First-principles data

[DFT-r2SCAN] AuAgZr (P2₁/m), 197Au Mössbauer spectrum: QS(Au) = -0.59 mm/s, main component Vzz of the EFG tensor at Au = -5.11 ×10²¹ V/m², EFG asymmetry parameter η at the Au site = 0.75
[r2SCAN + spin-orbit coupling] InAsTe₃ (P2₁/m), holes (remark: The undoped crystal's own electrons and holes change the coefficient by 10 μV/K or more up to 10²⁰ per cm³ at 300 K, up to 10²¹ at 600 K and up to 10²¹ at 900 K, and the second set's often at heavier doping and lower temperature too. Those values, of which some even have their sign reversed, hang on the overlap, and on giving electrons and holes the same relaxation time. r2SCAN can close a real gap. HSE06 gives these bands a gap of 0.09 eV): peak relaxation-time-normalized power factor at 900 K = 37 ×10¹⁰ W/(m K² s)
[DFT-r2SCAN] PtFeLa₂Si₄ (Amm2): main component Vzz of the EFG tensor at Pt = 2.58 ×10²¹ V/m², EFG asymmetry parameter η at the Pt site = 0.53
[r2SCAN + spin-orbit coupling] NiCo₃Y₂Ge₄ (P-4m2): MAE/V = -0.11 MJ/m³, magnetocrystalline anisotropy (MCA) = -0.11 meV per magnetic atom
[r2SCAN + spin-orbit coupling] GaPdRuMn (F-43m): Mn orbital magnetic moment (spin quantization axis along [1 −1 1]) = 0.021 μ_B, Ru orbital magnetic moment (spin quantization axis along [1 −1 1]) = 0.040 μ_B, Ga orbital magnetic moment (spin quantization axis along [1 −1 1]) = -0.003 μ_B, Mn orbital magnetic moment (spin quantization axis along [110]) = 0.021 μ_B
[r2SCAN+rVV10] monolayer WSSe (Se side down) on Cu(110): sheet-induced vacuum level shift = 0.294 eV
[DFT-r2SCAN] AuUGe (P6₃/mmc): Bader partial charge averaged over U sites = 1.65 e, Bader partial charge averaged over Au sites = -1.14 e, Bader partial charge averaged over Ge sites = -0.51 e
[DFT-r2SCAN] TiIr₂Ge (I4/mmm), 193Ir Mössbauer spectrum: QS(Ir) = 0.63 mm/s, main component Vzz of the EFG tensor at Ir = 4.10 ×10²¹ V/m², EFG asymmetry parameter η at the Ir site = 0.00
[r2SCAN+rVV10] HgNaFrSe₂ (Cmme): main component Vzz of the EFG tensor at Hg = -70.1 ×10²¹ V/m², EFG asymmetry parameter η at the Hg site = 0.11, absolute value of the nuclear quadrupole coupling constant of mercury = 656 MHz, highest zero-field quadrupole resonance frequency of the Hg nuclei = 329 MHz
[r2SCAN+D4] hcp Er: volume = 31 A^3/atom [lab value: volume = 30.50 Å³/atom (43 K, diffraction)]
[r2SCAN+rVV10 with HSE06 band edges] MgAl₂S₄/Bi₂Te₂S van der Waals heterostructure (remark: this method failed a lab check: barrier for holes): valence band offset of the bottom layer with respect to the top layer = 0.372 eV
[DFT-r2SCAN] AgCd2AlO4 (I-42m): √⟨u²⟩ per Cartesian component for Ag at 0 K = 0.058 Å, √⟨u²⟩ per Cartesian component for Cd at 0 K = 0.043 Å, √⟨u²⟩ per Cartesian component for Al at 0 K = 0.046 Å, √⟨u²⟩ per Cartesian component for O at 0 K = 0.060 Å
[DFT-r2SCAN] CrZnMg₆O₈ (P4/mmm): magnon band width = 132 meV, spin stiffness D = 102 meV Å², exchange stiffness = 1.1 pJ/m
[DFT-r2SCAN] AuAg₃S₂ (I4₁32): main component Vzz of the EFG tensor at Au = -46.0 ×10²¹ V/m², EFG asymmetry parameter η at the Au site = 0.00, absolute value of the nuclear quadrupole coupling constant of gold = 608 MHz, highest zero-field quadrupole resonance frequency of the Au nuclei = 304 MHz
[r2SCAN+rVV10] I41md TaP(001) on Fd-3m Ge(111) (remark: this method failed a lab check: work of separation): work per unit area to separate the interface into two free surfaces = 1.55 J/m^2
[r2SCAN+rVV10] C₄H₁₂FNO₄Os (Aem2): absolute value of the nuclear quadrupole coupling constant of osmium = 164 MHz, highest zero-field quadrupole resonance frequency of the Os nuclei = 84.7 MHz
[r2SCAN + spin-orbit coupling] Sr3MnNb2O9 (P-3m1): mL(Mn) with spins along the a direction = 0.003 μ_B, μ_orb of Mn (spins ∥ [−0.10 −0.20 1]) = 0.003 μ_B
[DFT-r2SCAN] RbHgHF₆ (P-1): main component Vzz of the EFG tensor at Hg = -13.3 ×10²¹ V/m², EFG asymmetry parameter η at the Hg site = 0.27
[r2SCAN+rVV10 with HSE06 band edges] PbSe(100) deposited on InGaP₂(100) [zincblende (110)] (remark: this method missed its lab check): conduction band offset of the film with respect to the substrate = -1.25 eV
[r2SCAN+rVV10 shifted to the HSE06 gap] C₁₂H₁₁N₃O₂ (P-1): Abbe number (νd) = 13
[DFT-r2SCAN] Al₂IrRuFe₂Ti₂ (P-4m2): main component Vzz of the EFG tensor at Ir = -3.78 ×10²¹ V/m², EFG asymmetry parameter η at the Ir site = 0.29, absolute value of the nuclear quadrupole coupling constant of iridium = 74.6 MHz, highest zero-field quadrupole resonance frequency of the Ir nuclei = 37.8 MHz
[DFT-HSE06] Na₆OsO₈ (P-1): calculated direct band gap = 0.74 eV, calculated E_gap with SO coupling = 0.65 eV, calculated lowest direct energy gap with spin–orbit effects = 0.66 eV
[r2SCAN with HSE06 band edges] cubic BaZrO3 (Pm-3m), Al on Zr's site, in the growth that favours it most: defect formation enthalpy with the Fermi energy at midgap = 0.42 eV
[DFT-r2SCAN] Ga₂Au₂ZrLa (P-6m2): main component Vzz of the EFG tensor at Au = 28.3 ×10²¹ V/m²